{"compound": "orthorhombic Rb2MgClBr3 (100)", "space_group": "Immm", "system": "12.5 Å thin film", "method": "HSE12+SOC", "theoretical E_g (direct) [eV]": 5.196}
{"compound": "orthorhombic YTaIr2Sb2", "space_group": "Pmn2_1", "method": "r²SCAN", "theoretical E_g (direct) [eV]": 1.381}
{"compound": "monoclinic ScGa2AlO6 (001)", "space_group": "C2/c", "system": "7.7 Å thin film", "method": "HSE06", "theoretical E_g (direct) [eV]": 4.255}
{"compound": "Cs2PdTe2", "space_group": "Immm", "system": "(100) surface, 4.1 Å film", "method": "HISS", "theoretical E_g (direct) [eV]": 1.487}
{"compound": "rhombohedral ordered MgSe0.5Te0.5 (11-20)", "space_group": "R-3m", "system": "6.0 Å thin film", "method": "HSE06", "theoretical E_g (direct) [eV]": 0.617}
{"compound": "HgZnS2", "space_group": "Pna21", "system": "(010) surface, 4.0 Å film", "method": "PBEsol", "theoretical E_g (direct) [eV]": 2.107}
{"compound": "monoclinic MgPb2SnSe4", "space_group": "C2/m", "method": "PBEsol", "theoretical E_g (direct) [eV]": 0.429}
{"compound": "HgZnO2", "space_group": "R-3m", "system": "(11-20) surface, 6.4 Å film", "method": "r²SCAN+D4", "theoretical E_g (direct) [eV]": 2.306}
{"compound": "cubic PdTl2F6", "space_group": "Fm-3m", "method": "HSE03", "theoretical E_g (direct) [eV]": 3.450}
{"compound": "CaBi2S4", "space_group": "R-3m", "system": "sheet, 1 layer", "method": "r²SCAN+D3(BJ)", "theoretical E_g (direct) [eV]": 2.276}
{"compound": "Sr6SiSn2", "space_group": "P-62m", "method": "HISS", "theoretical E_g (direct) [eV]": 0.153}
{"compound": "Ga3NP2", "space_group": "Imm2", "method": "evGW0@r²SCAN", "theoretical E_g (direct) [eV]": 1.389}
{"compound": "monoclinic calcium metatantalate (010)", "space_group": "C2/m", "system": "5.7 Å thin film", "method": "HSE06", "theoretical E_g (direct) [eV]": 5.471}
{"compound": "monoclinic lutetium orthotantalate (001)", "space_group": "C2/m", "system": "13.4 Å thin film", "method": "HSEsol+SOC", "theoretical E_g (direct) [eV]": 5.508}
{"compound": "hexagonal CaAlAsO", "space_group": "P6_3mc", "method": "PBEsol", "theoretical E_g (direct) [eV]": 2.321}
{"compound": "trigonal lanthanum lutetium oxide (11-20)", "space_group": "P3m1", "system": "7.5 Å thin film", "method": "SCAN", "theoretical E_g (direct) [eV]": 3.465, "measured": "LaLuO3 (Pnma): optical gap = 5.6 eV (at an unstated temperature, on a single crystal)"}
{"compound": "monoclinic LaSeO3F (001)", "space_group": "P2_1/m", "system": "20.1 Å thin film", "method": "HISS", "theoretical E_g (direct) [eV]": 6.187}
{"compound": "monoclinic Cs5H4Br (010)", "space_group": "C2/m", "system": "9.1 Å thin film", "method": "r²SCAN", "theoretical E_g (direct) [eV]": 2.929}
{"compound": "zirconium oxide", "system": "(110)-oriented film, ~7 Å thick", "method": "mBEEF", "theoretical E_g (direct) [eV]": 4.258}
{"compound": "monoclinic Ba2CaUO6 (010)", "space_group": "P2_1/c", "system": "9.1 Å thin film", "method": "HSEsol", "theoretical E_g (direct) [eV]": 3.434}
{"compound": "trigonal YScCu2O4", "space_group": "P-3m1", "method": "HISS", "theoretical E_g (direct) [eV]": 4.497}
{"compound": "K2NiF4-type Ca2SiO4", "space_group": "I4/mmm", "system": "(100) surface, 7.1 Å film", "method": "r²SCAN", "theoretical E_g (direct) [eV]": 3.849}
{"compound": "monoclinic ordered WS1.5Te0.5", "space_group": "Cm", "system": "two-dimensional (2D) nanosheet, 3-layer", "method": "r²SCAN+D3(BJ)", "remark": "doubtful: the gap is so narrow that the bands may be crossed or inverted", "theoretical E_g (direct) [eV]": 0.144}
{"compound": "CdSnWO6", "space_group": "P42nm", "method": "LDA", "theoretical E_g (direct) [eV]": 1.964}